First-principles data

compound	space group	system	experiment	method	remark	computed Eg [eV]
rhombohedral Ba1 C1 N2	R-3m, rhombohedral	ε_biax = -1% in the (0001) plane	-	evGW0@r2SCAN	-	4.69
rhombohedral Al3 As3 In2 P2	R3m, rhombohedral	+1% biaxial strain in (0001), no Poisson relaxation	-	hybrid DFT (HSE06)	-	2.06
tetragonal Mo3 Nb2 Zr1	P4/mmm, tetragonal	-	-	hybrid DFT (HSE06)	-	0.00
orthorhombic Ir1 O3 Sr2	Immm, orthorhombic	keeping the Ba2IrO3 lattice	-	hybrid DFT (HSE06)	-	0.00
Ni2CuGa	I-4m2	on the lattice of Ni2CuAl	-	BEEF-vdW	-	0.00
orthorhombic Ca1 Ni1 O1 S1	Cmc2_1, orthorhombic	-	-	hybrid DFT (HSE06)	doubtful: it relaxed to a cell whose proportions differ from the given one's by over 8%	0.00
monoclinic Se2 Zr1	P2_1/m, monoclinic	keeping the ZrS2 lattice	unstrained Se2 Zr1 (1T, P-3m1): band gap 1.2 eV	hybrid DFT (HSE06)	-	0.81
hexagonal Al3 Co1 Sn2 Y3	P-62m, hexagonal	-	-	HSE12s	-	0.00
trigonal Hf1 Ir2 Sc2	P-3m1, trigonal	under uniaxial strain of +2.25% in the [11-20] direction	-	DFT (r2SCAN)	-	0.00
tetragonal O5 S1 W2	P4mm, tetragonal	+1.5% biaxial strain in (110), no Poisson relaxation	-	DFT (r2SCAN)	-	0.90
monoclinic Hf1 O4 Sn1	P2_1/m, monoclinic	-	-	WC	-	2.75
tetragonal Hf1 Mo2 Ti1	P4/mmm, tetragonal	-	-	hybrid DFT (HSE06)	-	0.00